DFT results

Within PET-OMAD-S+D3(BJ) (machine-learned potential), CH3F2NOS [P-1, #2] (pressure: 2 GPa) (remark: without LO-TO splitting) is found to have a highest zone-center phonon of 3084 cm⁻¹. Within PET-OMAD-S+D3(BJ) (machine-learned potential), In2GaAlSb4 (indium gallium aluminum antimonide) [R3m, #160] (remark: without LO-TO splitting) is found to have a highest zone-center phonon of 319 cm⁻¹. Within PET-OMat-S (machine-learned potential), H6MnO3F3 [R3m, #160] (remark: without LO-TO splitting) is found to have a highest zone-center phonon of 3189 cm⁻¹. Within PET-OMAD-S (machine-learned potential), PtPdZnGa [P4mm] (remark: without LO-TO splitting) is found to have a highest zone-center phonon of 205 cm⁻¹. Within SevenNet-0 (machine-learned potential), ZnHg4Se2Te3 [C2/m] (remark: without LO-TO splitting) is found to have a highest zone-center phonon of 151 cm⁻¹. Na2H11PO8 [Pmn21, #31] (-1.5% [100] uniaxial strain) was studied in PET-OMat-S+D3(BJ) (machine-learned potential) (remark: without LO-TO splitting), where its highest zone-center phonon equals 3511 cm⁻¹. Zn5MgSeTe5 [P3m1, #156] was studied in PET-OMat-S (machine-learned potential) (remark: without LO-TO splitting), where its highest zone-center phonon equals 258 cm⁻¹. Rb3ReO4 (rubidium rhenium oxide) [Imm2, #44] was studied in MACE-MPA-0+D3(BJ) (machine-learned potential) (remark: without LO-TO splitting), where its highest zone-center phonon equals 823 cm⁻¹. CoPt2Cu3 [Pmmm] was studied in GGA-PBEsol (remark: without LO-TO splitting), where its highest zone-center phonon equals 241 cm⁻¹. Al2Co2RuFeTi2 [P-4m2, #115] was studied in r²SCAN (remark: without LO-TO splitting), where its highest zone-center phonon equals 433 cm⁻¹. intermetallic Fe5Co2Ni5 [C2/m, #12] was studied in GGA-PBEsol (remark: without LO-TO splitting), where its highest zone-center phonon equals 300 cm⁻¹. Cd2Mg2S3Se [Cmm2, #35] was studied in GGA-PBEsol (remark: without LO-TO splitting), where its highest zone-center phonon equals 337 cm⁻¹. Within MACE-MPA-0 (machine-learned potential), ZnCaOTe [P63mc, #186] (remark: without LO-TO splitting) is found to have a highest zone-center phonon of 553 cm⁻¹. Within PET-OMat-S (machine-learned potential), Nb2AgO6 (niobium silver oxide) [P-1, #2] (remark: without LO-TO splitting) is found to have a highest zone-center phonon of 799 cm⁻¹. Within GGA-PBEsol, Cd2Zn2SeTe3 [P-4m2] (remark: without LO-TO splitting) is found to have a highest zone-center phonon of 193 cm⁻¹. Within PET-OMat-S (machine-learned potential), intermetallic Ta2Nb3 [I4/mmm, #139] (remark: without LO-TO splitting) is found to have a highest zone-center phonon of 189 cm⁻¹. Within DFT-LDA, YOs2Ge2 (yttrium osmium germanide) [I4/mmm, #139] (remark: without LO-TO splitting) is found to have a highest zone-center phonon of 281 cm⁻¹. Within GGA-PBEsol, intermetallic VNi5 [C2/m, #12] (remark: without LO-TO splitting) is found to have a highest zone-center phonon of 285 cm⁻¹. post-aragonite SrCO3 [Pmmn] was studied in GGA-PBEsol (remark: without LO-TO splitting), where its highest zone-center phonon equals 1471 cm⁻¹. Measurements on SrCO3 (Pnma) find a highest zone-centre phonon of 1546 cm⁻¹ (298 K, Raman spectroscopy). LaCu2O4 (lanthanum copper oxide) [I41/a, #88] was studied in MACE-MPA-0 (machine-learned potential) (remark: without LO-TO splitting), where its highest zone-center phonon equals 561 cm⁻¹. Within GGA-PBEsol, Cs2PoI6 [Fm-3m, #225] (+4.5% (110) biaxial strain) (remark: without LO-TO splitting) is found to have a highest zone-center phonon of 141 cm⁻¹. Within PET-OMat-S (machine-learned potential), In5AlN4Sb2 [Pmm2] (remark: without LO-TO splitting) is found to have a highest zone-center phonon of 712 cm⁻¹. InTeF [P-1, #2] was studied in PET-MAD-S 1.6+D3(BJ) (machine-learned potential) (remark: without LO-TO splitting), where its highest zone-center phonon equals 416 cm⁻¹. Within GGA-PBEsol, intermetallic Sc3Cu2Hg [P4/mmm, #123] (remark: without LO-TO splitting) is found to have a highest zone-center phonon of 236 cm⁻¹.